DFT-PBEsol run on HfTi2VO8 (Pm), +0.8% uniaxial strain along [100] finished: mean atomic volume = 10.8 Å3/atom
DFT-PBEsol run on Ge5SiC2 (R3m), +2% biaxial strain in the (0001) plane finished: mean atomic volume = 17.1 Å3/atom
DFT-PBEsol run on Li2AuNbO4 (P-6m2) finished: mean atomic volume = 13.4 Å3/atom
DFT-PBEsol run on Al3AsSe3 (R3m) finished: mean atomic volume = 21.8 Å3/atom
DFT-PBEsol run on CoPd3GeSi3 (Pm), +1% biaxial strain in the (001) plane finished: mean atomic volume = 14.2 Å3/atom
DFT (LDA) run on Sn (C2/m), at 0.5 GPa finished: mean atomic volume = 26.7 Å3/atom; vs measured: Sn (I41/amd) at ambient pressure: volume = 27.05 Å³/atom (diffraction)
DFT-PBEsol run on Ta2NbN3 (Cm), -2% biaxial strain in the (001) plane finished: mean atomic volume = 10.4 Å3/atom
DFT-r2SCAN run on TlCuSnN2 (P-4m2) finished: mean atomic volume = 18.1 Å3/atom
DFT-r2SCAN run on Cs2RbAsBr6 (Fm-3m), +1.5% biaxial strain in the (001) plane finished: mean atomic volume = 41.3 Å3/atom
Stillinger-Weber (force field) run on ordered Cd0.25Hg0.75Se0.5Te0.5 (Pm) finished: mean atomic volume = 30.8 Å3/atom
DFT-PBEsol run on μ-Nb6Co7 (R-3m), +1% biaxial strain in the (0001) plane finished: mean atomic volume = 13.3 Å3/atom
PET-MAD-S 1.6 (machine-learned potential) run on WTi3N4 (P-3m1) finished: mean atomic volume = 9.9 Å3/atom
DFT-r2SCAN run on ordered W0.5Mo0.5Ge0.5Si1.5 (Amm2) finished: mean atomic volume = 13.8 Å3/atom
DFT-PBE run on γ-Ge3N4 finished: mean atomic volume = 10.3 Å3/atom
DFT-PBE run on ordered Cs0.5Li1.5S (P-3m1) finished: mean atomic volume = 34.0 Å3/atom
PET-OMAD-S (machine-learned potential) run on tetragonal BaTiO3 (P4mm) finished: mean atomic volume = 12.7 Å3/atom; vs measured: volume = 12.86 Å³/atom (diffraction)
rev-vdW-DF2 run on anatase-type ZrO2 finished: mean atomic volume = 14.6 Å3/atom; vs measured: ZrO2 (P21/c): volume = 11.72 Å³/atom (diffraction)
DFT-PBEsol run on NiAs-type TiSb finished: mean atomic volume = 21.7 Å3/atom; vs measured: volume = 22.91 Å³/atom (diffraction)
DFT-r2SCAN run on Pb2TiRuO6 (I4/m), -0.8% uniaxial strain along [001] finished: mean atomic volume = 12.2 Å3/atom
DFT-PBE run on ordered CdAl0.5In1.5O4 (R-3m), +2.4% biaxial strain in the (0001) plane finished: mean atomic volume = 13.9 Å3/atom
DFT-PBE run on W2SeS6O3 (Cmmm) finished: mean atomic volume = 22.2 Å3/atom
PET-OMat-S (machine-learned potential) run on HfP (Fm-3m) finished: mean atomic volume = 17.9 Å3/atom
DFT-PBEsol run on rocksalt SnSe, +1.6% biaxial strain in the (001) plane finished: mean atomic volume = 26.9 Å3/atom; vs measured: unstrained SnSe (Fm-3m): volume = 27.27 Å³/atom (diffraction)
SevenNet-l3i5+D3(BJ) (machine-learned potential) run on HfF2I2 (Cmmm), +1.6% uniaxial strain along [100] finished: mean atomic volume = 31.6 Å3/atom
LAK run on Ba2TiSnO6 (P4/mmm), +4.5% uniaxial strain along [110] finished: mean atomic volume = 14.2 Å3/atom
MACE-MPA-0 (machine-learned potential) run on MnSnNP (P3m1), +0.5% uniaxial strain along [1-100] finished: mean atomic volume = 16.8 Å3/atom
GFN1-xTB (tight binding) run on WMoS2Se2 (Pm) (remark: doubtful: it relaxed to a cell whose proportions differ from the given one's by over 8%) finished: mean atomic volume = 18.0 Å3/atom
PET-OMat-S (machine-learned potential) run on Mn2PCl (R3m) (remark: doubtful: it relaxed to a cell whose proportions differ from the given one's by over 8%) finished: mean atomic volume = 16.9 Å3/atom
DFT-PBEsol run on KTlCr2F6 (Fm-3m), +1% biaxial strain in the (001) plane finished: mean atomic volume = 14.4 Å3/atom
BLYP run on Ti4CN3 (Pm-3m), at 10 GPa finished: mean atomic volume = 9.7 Å3/atom
DFT-PBEsol run on YLaSiGeO7 (P1) finished: mean atomic volume = 14.1 Å3/atom
GFN1-xTB (tight binding) run on ordered In0.5Ga0.5N (Cm) finished: mean atomic volume = 14.9 Å3/atom